Computed values

Within GGA-PBE, gamma-CuBr (space group F-43m) (remark: without LO-TO splitting) is found to have a highest phonon wavenumber at q = 0 (without LO–TO splitting) of 118 1/cm. As measured, it has a highest zone-centre phonon of 135 cm⁻¹ (77 K, inelastic neutron scattering). Within r²SCANh, BaMnF4 (space group Cmc2_1) is found to have a volume per atom of 15.8 Å³/atom. In experiments on BaMnF4 (Cmc21), the volume is 16.13 Å³/atom (296 K, diffraction).